Calculated properties

PBEsol predicts that cubic Na₃Sb (-1% uniaxial strain parallel to [001]) has a computed band gap of 0.51 eV. Measurements on Na3Sb (hexagonal, P63/mmc) find a band gap of 1.1 eV (n-type photocathode).
r²SCAN predicts that α-VIr has a density of states N(E) averaged over approximately EF ± 0.2 eV of 0.510 states/eV per atom, a Fermi velocity averaged over the Fermi surface of 3.022 10⁵ m/s, a Voigt–Reuss–Hill shear modulus of 129.7 GPa, a VRH-averaged elastic modulus E of 339.3 GPa, a VRH Poisson's ratio of 0.309 and a longitudinal wave speed cL in a polycrystal of 5.623 km s⁻¹.
HISS gives ordered Al₀.₅Ga₀.₅Te (No. 123) (remark: doubtful) an energy of mixing ΔE_mix (reference states: GaTe and AlTe, both in space group Fm3̄m) of -19.88 meV atom⁻¹.
r²SCAN gives As₂O₃ (No. 159) a V/N of 15.4 Å^3/atom. As measured, As2O3 (P21/c) has a volume of 16.34 Å³/atom (298 K, diffraction).
r²SCAN gives YPt₂Li (No. 139) a theoretical density of 11.49 g/cm3, an avg. NN distance rNN of 2.858 Å, a cell length a of 4.354 Å, a c-axis lattice parameter of 7.407 Å and an average of the 12 shortest interatomic distances from the Li site of 2.932 Å.
LDA gives ordered MgSi₀.₅Ge₀.₅N₂ (No. 7) a hole effective mass (harmonic mean over directions) of 1.512 m0.
PET-OMat-S (machine-learned potential) predicts that LiNbSeO₆ (No. 146) has a V/N of 10.9 Å^3/atom.
revTPSS predicts that NbFe₂In (No. 225) (under biaxial strain of +1% in the (110) plane) has a density of states N(E) averaged over approximately EF ± 0.2 eV of 0.245 states/eV per atom, a Fermi velocity averaged over the Fermi surface of 1.396 10⁵ m/s, an E_strain of 3.120 meV atom⁻¹ and a half-trace of the in-plane stress tensor (compression negative) of 3.896 GPa.
r²SCAN predicts that Li₂PbGeS₄ (No. 121) has a lowest ω_opt(Γ) (< 0 if imaginary) of 12.69 cm-1.
r²SCAN gives ordered Sn₀.₂₅Ge₀.₇₅O₂ (No. 65) a cell length a of 6.319 Å, a length of lattice vector b of 6.412 Å, a c-axis lattice parameter of 5.936 Å, a theoretical density of 6.416 g/cm3 and an avg. NN distance rNN of 1.905 Å.
SG4 predicts that ordered In₀.₅Ga₀.₅As₀.₂₅Sb₀.₇₅ (No. 25) ((100)-plane biaxial strain: +2%, cell clamped out of plane) has an E_strain of 8.128 meV atom⁻¹ and a half-trace of the in-plane stress tensor (compression negative) of 2.180 GPa.
LAK gives PbCd₂SSe₂ (No. 164) (remark: doubtful: it includes the strain energy of another functional's geometry) a ΔHf of -0.68 eV/atom.
PBEsol predicts that Mg₂Nb₂O₇ (No. 12) has an electron band mass of 1.86 m0.
B3LYP predicts that chalcopyrite AgInS₂ (No. 122) (+4.5% shear, axes [100] and [001]) has a computed band gap of 1.68 eV. Experimentally, unstrained AgInS2 (chalcopyrite, I-42d) has a band gap of 1.9 eV.
r2SCAN+D3(BJ)-ATM gives ordered RbLiMg₀.₅Zn₀.₅Se₂ (No. 21) (remark: doubtful) a hole effective mass (harmonic mean over directions) of 1.105 m0.
r²SCAN predicts that BaWF₆ (No. 225) has a lowest ω_opt(Γ) (< 0 if imaginary) of 23.85 cm-1.